How well do first-principles methods describe K3Cu3Th2S7 (Cmcm)?

Band gap
- calculated, TASK, on the r2SCAN structure: 2.20 eV
- calculated, PBE0: 3.14 eV
- calculated, DD-RSH-CAM with spin-orbit coupling, on the r2SCAN structure: 3.11 eV
- calculated, HSE06, corrected for spin-orbit coupling: 2.42 eV
- calculated, r2SCAN0, on the r2SCAN structure: 3.22 eV
- calculated, r2SCAN meta-GGA: 1.61 eV
- calculated, DFT (PBEsol): 1.27 eV
- calculated, LAK, on the r2SCAN structure: 1.75 eV
- calculated, DFT-LDA: 1.23 eV
- calculated, r2SCAN, corrected for spin-orbit coupling: 1.60 eV
- calculated, DFT (PBE): 1.40 eV
- calculated, PBEsol with ACBN0's U's, on the r2SCAN structure: 1.83 eV
- calculated, HSE06 with spin-orbit coupling, on the r2SCAN structure: 2.32 eV
- calculated, HSE06+D3: 2.36 eV
- lab: 2.49 eV (optical gap, at an unstated temperature, by optical spectroscopy)